{"formula": "BeCd₂HgTe₄", "sg": "P-4m2, no. 115", "xc": "r2SCAN+rVV10", "theoretical band-gap energy [eV]": 0.98}
{"formula": "GePS", "sg": "Pnma, no. 62", "xc": "DFT-HSE06", "theoretical band-gap energy [eV]": 1.46}
{"formula": "Sn₂TlBr₅", "sg": "I4/mcm, no. 140", "xc": "DFT-HSE06", "theoretical band-gap energy [eV]": 2.99}
{"formula": "Al₆Ge₄O₁₅", "sg": "R3, no. 146", "xc": "DFT-HSE06", "theoretical band-gap energy [eV]": 5.32}
{"formula": "ordered LiTa₀.₅Nb₀.₅RhIn", "sg": "I-42d, no. 122", "xc": "HSEsol", "theoretical band-gap energy [eV]": 1.30}
{"formula": "LiSe", "sg": "P6₃/mmc, no. 194", "xc": "r2SCAN+D4", "theoretical band-gap energy [eV]": 0.00}
{"formula": "CaSnC₂O₆", "sg": "R-3, no. 148", "xc": "DFT-HSE06", "theoretical band-gap energy [eV]": 4.79}
{"formula": "LaGe₃Sb₃Se₉S₃", "sg": "R3c, no. 161", "xc": "DFT-HSE06", "theoretical band-gap energy [eV]": 1.89}
{"formula": "stannite ZnAg₂GeS₄", "lab value": "band gap 2.5 eV (tetragonal)", "xc": "DFT-r2SCAN", "theoretical band-gap energy [eV]": 1.02}
{"formula": "Rh₃Fe₃Mn₂", "sg": "P-4m2, no. 115", "xc": "DFT-r2SCAN", "theoretical band-gap energy [eV]": 0.00}
{"formula": "cadmium silicon arsenide", "sg": "Pmc2₁, no. 26", "lab value": "CdSiAs2 (I-42d): band gap 1.55 eV", "xc": "HSEsol", "theoretical band-gap energy [eV]": 0.45}
{"formula": "WAsS", "sg": "R-3m", "xc": "DFT-HSE06", "theoretical band-gap energy [eV]": 0.75}
{"formula": "titanium dioxide", "sg": "C2/m, no. 12", "lab value": "TiO2 (phase not stated): band gap 3.12 eV (300 K)", "xc": "DFT-r2SCAN", "theoretical band-gap energy [eV]": 3.34}
{"formula": "Bi₁₀SiF₆", "sg": "P-1, no. 2", "xc": "DFT-r2SCAN", "theoretical band-gap energy [eV]": 0.00}
{"formula": "α-molybdenum(VI) oxide", "sg": "Pnma, no. 62", "lab value": "optical gap 3.05 eV (approximate)", "xc": "DFT-HSE06", "theoretical band-gap energy [eV]": 3.30}
{"formula": "aluminum monosulfide", "sg": "R-3m, no. 166", "xc": "DFT-HSE06", "theoretical band-gap energy [eV]": 2.07}
{"formula": "c-boron nitride", "lab value": "band gap 6.0 eV (cubic (zincblende), indirect)", "xc": "GW (G0W0@r2SCAN)", "theoretical band-gap energy [eV]": 6.60}
{"formula": "stannite copper zinc germanium sulfide", "lab value": "band gap 2.25 eV (stannite, 300 K, direct)", "xc": "DFT-HSE06", "theoretical band-gap energy [eV]": 1.70}
{"formula": "InTlF₆", "sg": "P1, no. 1", "xc": "DFT-r2SCAN", "theoretical band-gap energy [eV]": 2.82}
{"formula": "Ti₃Mg₂Bi₄PbO₁₅", "sg": "R3c, no. 161", "xc": "DFT-HSE06", "theoretical band-gap energy [eV]": 4.11}
{"formula": "Li2Tl12TiNb6O24", "sg": "C2/m", "xc": "DFT-HSE06", "theoretical band-gap energy [eV]": 3.21}
{"formula": "Cs3Nb3MoTe8", "sg": "P63/mmc", "xc": "DFT-HSE06", "theoretical band-gap energy [eV]": 0.92}
{"formula": "potassium pentaselenide", "sg": "Cmcm, no. 63", "xc": "DFT-HSE06", "theoretical band-gap energy [eV]": 1.15}
{"formula": "AgPa3N4SeS", "sg": "R3m", "xc": "DFT-HSE06", "theoretical band-gap energy [eV]": 2.19}